Calculated properties

| Formula | Symmetry | observed | Method | Mean atomic volume of the structure optimised with a machine-learned potential and not with DFT [Å³ per atom] | Energy of formation ΔE$_{f}$ from a machine-learned interatomic potential at the geometry optimized with that potential rather than DFT [eV/atom] | Machine-learned force field energy above the hull of competing phases (MLFF-optimised geometry, not optimised by DFT) [meV per atom] |
|---|---|---|---|---|---|---|
| CsW2As2 | I4/mmm | - | a learned potential, on a structure that the potential relaxed and DFT didn't | 23.83 | -0.175 | 106 |
| Pr$_{3}$Y$_{3}$Pd$_{12}$Ga$_{4}$ | R3m | - | a learned potential, on a structure that the potential relaxed and DFT didn't | 18.98 | -0.880 | 46 |
| BaScSb | I4/mmm | - | a learned potential, on a structure that the potential relaxed and DFT didn't | 32.03 | -0.924 | 49 |
| BiCuTe$_{2}$ | I$\bar{4}$2d | BiCuTe2 (phase not stated): formation enthalpy -61.3 kJ/mol (298 K, EMF) | a learned potential, on a structure that the potential relaxed and DFT didn't | 33.32 | -0.001 | 157 |
| RhPt$_{4}$Si | I4/mcm | - | a learned potential, on a structure that the potential relaxed and DFT didn't | 14.26 | -0.302 | 80 |
| BaNiGe | Pnma | volume 25.03 Å³/atom (293 K, diffraction) | a learned potential, on a structure that the potential relaxed and DFT didn't | 24.69 | -0.534 | -28 |
| Ti$_{3}$Ta$_{2}$Cu$_{2}$C$_{3}$ | R3m | - | a learned potential, on a structure that the potential relaxed and DFT didn't | 12.64 | -0.569 | 60 |
| La$_{4}$Al$_{3}$Si$_{3}$ | P$\bar{3}$m1 | - | a learned potential, on a structure that the potential relaxed and DFT didn't | 25.13 | -0.616 | 95 |
| LuPtBeSi2 | I4mm | - | a learned potential, on a structure that the potential relaxed and DFT didn't | 15.27 | -0.647 | 149 |
| ZnMo$_{6}$S$_{8}$ | P1 | - | a learned potential, on a structure that the potential relaxed and DFT didn't | 18.09 | -0.726 | 73 |
| Os$_{2}$AlSi$_{2}$ | I4/mmm | - | a learned potential, on a structure that the potential relaxed and DFT didn't | 13.15 | -0.354 | 102 |
| Dy$_{6}$Ni$_{16}$Ga$_{7}$ | Fm$\bar{3}$m | - | a learned potential, on a structure that the potential relaxed and DFT didn't | 14.65 | -0.581 | 0.0 |
| BaIrGa | Pnma | - | a learned potential, on a structure that the potential relaxed and DFT didn't | 23.14 | -0.337 | 144 |
| Y$_{2}$CuO$_{2}$Br$_{3}$ | P2$_{1}$/m | - | a learned potential, on a structure that the potential relaxed and DFT didn't | 21.69 | -2.563 | 35 |
| Ba$_{2}$NiSi | Cmcm | - | a learned potential, on a structure that the potential relaxed and DFT didn't | 27.01 | -0.252 | 127 |